DFT results

Calculations on Rb$_2$Pd$_3$Se$_4$ [Fddd] with PBEsol yield a cell parameter a of 6.344 Å, a lattice constant b of 11.07 Å, a unit cell dimension c of 27.02 Å, a ρ$_{calc}$ of 5.643 g cm⁻³ and a mean NN distance of 2.708 Å. When it is measured, a = 6.353, b = 11.076, c = 27.092 Å (powder X-ray diffraction, on the paper's own axes).